trigonal AgSc2AlO5 (P3m1, #156) was studied in r2SCAN+rVV10, where its energy of formation equals -2.84 eV/atom.

Within HSE06, orthorhombic Mn4Pt2CuAg (C222, #21) is found to have a calculated band gap of 0.00 eV.

Within HSE06, trigonal AgSnGaF6 (P3, #143) (on the lattice of InSnGaF6) is found to have a calculated band gap of 4.57 eV.

Within PBEsol, rock-salt VN (Fm-3m) is found to have a density of states within about 0.2 eV of the Fermi level of 0.791 states/eV per atom and a mean Fermi velocity of 4.595 10⁵ m/s.

In experiments on unstrained Nb2O5 (orthorhombic T-phase, Pbam), the band gap is 3.42 eV (powder, UV-vis spectroscopy). Within r2SCAN, orthorhombic niobium pentoxide (Pmma, #51) (+1% biaxial strain in the (001) plane) is found to have a calculated smallest direct gap of 2.440 eV.

Within HSE06, cubic MoPtAgAl (F-43m, #216) is found to have a volume of 15.7 Å³/atom.

Within PBEsol+DMFT, Ag3Mn3VSe8 (R-3m) is found to have a calculated band gap of 0.00 eV.

rhombohedral Al7As4Sb3 (R3, #146) was studied in r2SCAN, where its hole mass (harmonic mean over directions) equals 0.247 m_e, its shear modulus (Hill average) equals 38.91 GPa, its Young's modulus (Hill average) equals 97.53 GPa, its elastic constant C11 equals 124.5 GPa and its elastic constant C12 equals 40.16 GPa.

Within EV93, tetragonal Mg2SnSiN4 (I-42m, #121) (at 1.5 GPa) is found to have a calculated band gap of 1.76 eV.

Within HSE06, HfSiO4 (Cmmm) (-1.2% biaxial strain in the (010) plane) is found to have a longest distance from Hf to its first shell of neighbours of 2.091 Å and a strain normal to the (010) plane of 0.196 %.

Within LDA, orthorhombic MgPt2 (Pnma, #62) is found to have a density of states within about 0.4 eV of the Fermi level of 0.449 states/eV per atom.

tetragonal Y2CoPt3Si4 (P-4m2, #115) was studied in r2SCAN, where its bulk modulus equals 160 GPa.

Within PBEsol, CaLaAlSn (Amm2) is found to have a volume of 29.2 Å³/atom.

As4Se2S3 (C2/c) (-3.6% uniaxial strain along [100], other dimensions held) was studied in MGGAC (remark: doubtful), where its extinction coefficient at 589 nm equals 0.386.

When La2MoO6 (I-42m) at ambient pressure is measured, the band gap is 3.65 eV (powder, absorption edge from reflection spectrum). Within HSE06, La2MoO6 (I-42m) (at 6 GPa) is found to have a calculated band gap of 4.87 eV.

tetragonal CeRuAsO (P4/nmm, #129) was studied in PBEsol, where its bulk modulus equals 120 GPa.